{"compound": "MnAlF5", "space_group": "Immm, no. 71", "method": "DFT (LDA)", "volume per atom [Å³ per atom]": 11.7, "lab value": "MnAlF5 (Cmcm): volume = 12.03 Å³/atom (diffraction)"}
{"compound": "Cd5S2Se2Te", "space_group": "I4mm", "method": "DFT (PBEsol)", "lattice parameter a [Å]": 3.956, "c lattice constant [Å]": 28.77, "theoretical density [g/cm3]": 6.724, "mean nearest-neighbour distance [Å]": 2.696}
{"compound": "TiGe", "space_group": "F-43m", "method": "CHGNet 0.3.0 (machine-learned potential)", "volume per atom [Å³ per atom]": 25.9}
{"compound": "Ba2LaTaO6", "space_group": "C2/m", "system": "-2% biaxial strain in the (001) plane", "method": "DFT (PBE)", "calculated band-gap energy [eV]": 3.57}
{"compound": "Pb2SiC", "space_group": "Cm, no. 8", "method": "MACE-MPA-0 (machine-learned potential)", "volume per atom [Å³ per atom]": 22.5}
{"compound": "Pb4SnSe5", "space_group": "I4/mmm", "method": "DFT (LDA)", "volume per atom [Å³ per atom]": 27.8}
{"compound": "GaAlSe3", "space_group": "Pmn2_1, no. 31", "method": "HSE06@PBE", "calculated band-gap energy [eV]": 1.49}
{"compound": "La2YAl3O9", "space_group": "P-3m1", "system": "+0.8% uniaxial strain along [11-20]", "method": "r2SCAN+D3(BJ)-ATM", "reciprocal of the direction-averaged inverse hole effective mass [m_e]": 0.871, "strain energy per atom [meV per atom]": 0.779, "longitudinal stress in uniaxial tension (+) or compression (−) [GPa]": 2.954}